{"formula": "SrCaZr2O6", "sg": "P4/mmm", "xc": "PBE+U", "volume per atom [Å³/atom]": 14.3}
{"formula": "Sb2Se3", "case": "sheet", "xc": "optB88-vdW", "ionization potential (IP) [eV]": 5.89}
{"formula": "NbMo", "sg": "Cmmm", "xc": "r2SCAN", "formation energy from the elements [eV/atom]": -0.09}
{"formula": "FeYAsS", "sg": "P4/nmm", "case": "ferromagnetic (110) planes stacked antiferromagnetically", "xc": "SCAN", "electronic DOS in a window of about ±0.4 eV centered on the Fermi energy [states/eV per atom]": 0.232, "largest single-site spin moment (m_max) [μ_B]": 2.741}
{"formula": "3C-SiC", "sg": "F-43m", "case": "-1% uniaxial strain along [001]", "xc": "GW (G0W0 from LDA)", "calculated energy gap [eV]": 2.15, "lab value": "unstrained SiC (3C, F-43m): band gap 2.36 eV (300 K)"}
{"formula": "Sc4Ga3BN8", "sg": "Pm", "xc": "PET-OMat-S (machine-learned potential)", "remark": "without LO-TO splitting", "highest phonon wavenumber at q = 0 (without LO–TO splitting) [cm-1]": 951}
{"formula": "PdNi3", "sg": "Cmmm", "xc": "WC", "remark": "doubtful: it includes the strain energy of another functional's geometry", "formation energy from the elements [eV/atom]": 0.06}
{"formula": "GaSb", "xc": "PBE", "remark": "without LO-TO splitting", "highest phonon wavenumber at q = 0 (without LO–TO splitting) [cm-1]": 213, "lab value": "highest zone-centre phonon 225.6 cm⁻¹ (zinc blende, Raman scattering)"}
{"formula": "InTlBi2", "sg": "P3m1", "xc": "r2SCAN", "remark": "doubtful", "electronic DOS in a window of about ±0.2 eV centered on the Fermi energy [states/eV per atom]": 0.074}
{"formula": "HfWTi2O8", "sg": "Pm", "xc": "r2SCAN", "formation energy from the elements [eV/atom]": -3.09}
{"formula": "anatase-type ZrO2", "sg": "I41/amd", "xc": "PBEsol", "ρ [g/cm^3]": 4.806, "mean nearest-neighbour (NN) spacing [Å]": 2.065, "unit cell dimension a [Å]": 3.999, "lattice parameter c [Å]": 10.65, "mean Zr-site bond distance (CN = 6) [Å]": 2.092, "lab value": "ZrO2 (monoclinic, P21/c): density 5.65 g/cm³"}
{"formula": "fluorite-type CoSi2", "case": "+2% biaxial strain parallel to (001)", "xc": "RPBE", "electronic DOS in a window of about ±0.2 eV centered on the Fermi energy [states/eV per atom]": 0.376, "Fermi velocity averaged over the Fermi surface [10⁵ m/s]": 6.908, "total energy per atom referenced to zero strain [meV per atom]": 6.411, "average in-plane stress (σxx + σyy)/2 (tensile > 0) [GPa]": 3.875}
{"formula": "Li3Co2AgO6", "sg": "C2/m", "xc": "PBEsol", "net magnetic moment μ [μB per atom]": 0.03}
{"formula": "Fe3NiO4", "sg": "Pmmm", "case": "-1% biaxial strain parallel to (001)", "xc": "LDA", "calculated energy gap [eV]": 0.00}
{"formula": "In4TeSe2S", "sg": "P3m1", "xc": "PET-MAD-S 1.6+D3(BJ) (machine-learned potential)", "polycrystalline shear modulus in the Voigt-Reuss-Hill approximation [GPa]": 15.65, "VRH-averaged elastic modulus E [GPa]": 39.71, "elastic modulus C11 [GPa]": 66.69, "elastic modulus C12 [GPa]": 23.19, "elastic modulus C13 [GPa]": 13.70, "elastic modulus C33 [GPa]": 36.93}
{"formula": "SbBN2", "sg": "P-3m1", "case": "+4.5% uniaxial deformation along [0001], cell otherwise fixed", "xc": "rev-vdW-DF2", "average electron effective mass [m0]": 0.52}
{"formula": "Au3AlGa2S3Se3", "sg": "Cm", "xc": "LDA", "remark": "doubtful: it includes the strain energy of another functional's geometry", "formation energy from the elements [eV/atom]": -0.32}
{"formula": "PbNb2O6", "sg": "R3", "case": "+1% biaxial strain parallel to (0001)", "xc": "r2SCAN", "remark": "doubtful", "average electron effective mass [m0]": 5.70}
{"formula": "CeO2", "sg": "I41/amd", "xc": "PBEsol", "volume per atom [Å³/atom]": 17.7, "lab value": "CeO2 (Fm-3m): volume 13.18 Å³/atom (298 K, diffraction)"}
{"formula": "Yb3SnO", "sg": "Pm-3m", "xc": "PBEsol", "bulk modulus K [GPa]": 71}
{"formula": "V2SSe2", "sg": "P-3m1", "xc": "LDA", "net magnetic moment μ [μB per atom]": 0.77}
{"formula": "TiO2", "sg": "P42/nmc", "xc": "PBE", "calculated energy gap [eV]": 2.46, "lab value": "TiO2 (phase not stated): band gap 3.2 eV (pure)"}
{"formula": "Sc3GaO6", "sg": "R3", "case": "at 8 GPa", "xc": "LDA", "(V − V0)/V0 [%]": -3.592}
{"formula": "Cd2LaTaN4", "sg": "I-4m2", "case": "under an applied pressure of 12 GPa", "xc": "TPSS", "volume per atom [Å³/atom]": 13.3}